Q: What does DFT (r2SCAN) give for Cu<sub>2</sub>ZnSnS<sub>4</sub> (CZTS) in No. 6?
A: The magnetic moment is 0.00 μ_B/atom.

Q: What does r2SCAN+rVV10 give for HfPS<sub>2</sub> in No. 164?
A: The E<sub>form</sub> is -1.29 eV per atom.

Task: estimate the DFT (r2SCAN) result for GaRh<sub>3</sub>La<sub>2</sub> in No. 166.
Answer: shear modulus of elasticity 41 GPa and E-modulus 110 GPa

Task: estimate the constrained RPA (on PBEsol's bands without spin) result for Cu<sub>3</sub>CdO<sub>6</sub>H<sub>6</sub>Cl<sub>2</sub> in No. 166.
Answer: Hubbard parameter U of the frontier d bands in the constrained random-phase approximation 2.7 eV, cRPA U/W ratio of the frontier d bands 2.21 and ratio of the intersite electron-transfer energy cost to the hopping-induced orbital broadening 1.94

Task: estimate the r2SCAN+rVV10 result for CuFe4S4 in Pmmn.
Answer: calculated density 4.52 g/cm3, cohesive energy (E<sub>coh</sub>) 4.41 eV per atom and density of states at the Fermi level 0.00 per eV per atom

Task: estimate the an independent-particle absorption spectrum (r2SCAN, shifted to HSE06's gap) result for TiMgLu<sub>2</sub>O<sub>6</sub> in No. 14 (gap: HSE06, wavelength: 589, thickness: 500).
Answer: Abbe number 34.1

Task: estimate the r2SCAN+U result for CoTlF<sub>4</sub> in No. 129.
Answer: magnetic moment 0.00 μ_B/atom

Q: What does DFT (r2SCAN) give for AgKRb<sub>2</sub>O<sub>2</sub> in No. 72?
A: The E<sub>form</sub> is -0.99 eV per atom.

Q: What does an independent-particle absorption spectrum (r2SCAN, shifted to G0W0's gap) give for rock-salt BaO in Fm-3m (gap: G0W0, wavelength: 589, thickness: 500)?
A: The theoretical energy of the absorption threshold above the fundamental gap is 0.24 eV, the index of refraction at 589 nm is 1.92 and the birefringence at a wavelength of 589 nm is 0.000.
When BaO (Fm-3m) is measured, the refractive index is 1.9841 (cubic, single crystal, at 589 nm, 298 K).

Task: estimate the DFT (r2SCAN) result for InPt<sub>2</sub>Sr<sub>2</sub> in No. 71.
Answer: V/N 25.2 Å³ per atom
When InPt2Sr2 (C2/c) is measured, the volume is 24.86 Å³/atom (diffraction).

Q: What does DFT (r2SCAN) give for half-Heusler AuLiSb?
A: The calculated density is 8.53 g/cm3, the energy relative to competing phases is -90 meV/atom and the density of states at the Fermi level is 0.38 per eV per atom.

Q: What does DFT (r2SCAN) give for BaMo3Bi3 in P63/m?
A: The calculated density is 8.94 g/cm3, the energy relative to competing phases is 143 meV/atom, the cohesive energy (E<sub>coh</sub>) is 3.88 eV per atom and the density of states at the Fermi level is 0.66 per eV per atom.